First-principles data

With DFT-PBEsol, we obtain for the neutral point defect V_C (site 3 of 3) in TaWTiC3 in Imm2 (30-atom supercell) a DOS within ~0.4 eV of E_F of 0.362 states/eV per atom.

Calculations on TiScBi2O6 in R3 with DFT-PBEsol yield a DOS within ~0.4 eV of E_F of 0.260 states/eV per atom.

With DFT-PBE, we obtain for Ga3Au3Sb2 in Pmm2 a DOS within ~0.4 eV of E_F of 0.376 states/eV per atom.

With DFT-PBEsol, we obtain for the neutral point defect V_H (next to 6 H, 3 Hf and 1 Zr) in ordered Hf0.5Zr0.5H2 in Imma (24-atom supercell) a DOS within ~0.4 eV of E_F of 0.240 states/eV per atom.

With DFT-PBEsol, we obtain for PdCo in P3m1 a DOS within ~0.4 eV of E_F of 1.048 states/eV per atom, a spin polarization around the Fermi energy of -63.85 % and a maximum local spin moment of 1.938 μB. In the lab, PdCo (alloy, Fm-3m) shows an ordered moment of 2 μB (for Co, neutron diffuse scattering).

Calculations on the point defect In_Si (next to 3 C) in CSi3 in R3m (site fraction 1/21) with GFN1-xTB (tight binding) yield a DOS within ~0.4 eV of E_F of 0.132 states/eV per atom.

With DFT-PBEsol, we obtain for the point defect Mg_Ti in AlTi in C2/m (site fraction 1/18) a DOS within ~0.4 eV of E_F of 0.660 states/eV per atom.

Calculations on Si7C in P-43m with DFT (LDA) yield a DOS within ~0.4 eV of E_F of 0.088 states/eV per atom.

With DFT (LDA), we obtain for MoN in P6_3/mmc a DOS within ~0.4 eV of E_F of 0.427 states/eV per atom.

With DFT-r2SCAN, we obtain for the neutral point defect Co_i in NiCo3Si8 in Cmmm (24-atom supercell) a DOS within ~0.4 eV of E_F of 0.255 states/eV per atom.

Calculations on the neutral point defect V_Si (next to 6 Co, 1 Ni and 6 Si) in NiCo3Si4 in R3 (32-atom supercell) with DFT-r2SCAN (remark: doubtful: the average over energy may be far from the value at the Fermi level itself, and can even change the other way) yield a DOS within ~0.4 eV of E_F of 0.329 states/eV per atom.

With PBE+rVV10L, we obtain for the point defect C_N (next to 3 Cr and 3 W) in CrMoW2N4 in Cm (site fraction 1/12) a DOS within ~0.4 eV of E_F of 0.559 states/eV per atom, a spin polarization around the Fermi energy of 11.87 % and a maximum local spin moment of 1.062 μB.